DFT results

We ran PBE on CdMnTe2 [P3m1] (remark: not the ground state) and found that its calculated bandgap energy is 0.4 eV. As measured, CdMnTe2 (alloy, F-43m) has a band gap of 2.1 eV (293 K, optical absorption edge).
When a (111)-oriented slab of silver oxide (roughly 11 Å in thickness, outermost O sites occupied by Se) is calculated with PBE, the E_vac − E_VBM is 5.0 eV.